Computed values

HSE06 run on sodium nickel dioxide (Pna2₁) finished: largest atomic moment = 1.94 μB, magnetisation = 0.00 T, lead of parallel spins over the best other order = -126.9 meV per magnetic atom; vs experimental value: NaNiO2 (monoclinic Jahn-Teller distorted layered structure, C2/m): ordered moment = 1 μB (powder, for Ni, neutron diffraction)
r²SCAN+U+rVV10 run on FeI (F-43m) finished: largest atomic moment = 2.77 μB, magnetisation = 0.00 T, lead of parallel spins over the best other order = -25 meV per magnetic atom
r²SCAN+U run on Mn₄O₇ (P1̄) (remark: the magnetic order is undecided) finished: largest atomic moment = 3.27 μB, magnetisation = 0.00 T, lead of parallel spins over the best other order = -14 meV per magnetic atom
r²SCAN+U+rVV10 run on Cu₂CoSbO₅ (Cm) finished: largest atomic moment = 2.63 μB, magnetisation = 0.03 T, size of the spin polarisation at Fermi level = 20 %, lead of parallel spins over the best other order = -16 meV per magnetic atom
r2SCAN run on TiRuO4 (I41md) finished: largest atomic moment = 0.96 μB, magnetisation = 0.00 T, size of the spin polarisation at Fermi level = 0.00 %, lead of parallel spins over the best other order = -128 meV per magnetic atom
r²SCAN+U run on RbLiFe₂O₄ (I4/mmm) finished: largest atomic moment = 3.68 μB, magnetisation = 0.00 T, lead of parallel spins over the best other order = -117 meV per magnetic atom
r2SCAN run on Ta2O2N (P-6m2) (remark: the magnetic order is undecided) finished: largest atomic moment = 0.10 μB, magnetisation = 0.14 T, size of the spin polarisation at Fermi level = 79 %
r2SCAN run on Co₆RhPt (P4/mmm) finished: largest atomic moment = 2.14 μB, magnetisation = 1.60 T, size of the spin polarisation at Fermi level = 59 %, lead of parallel spins over the best other order = 185 meV per magnetic atom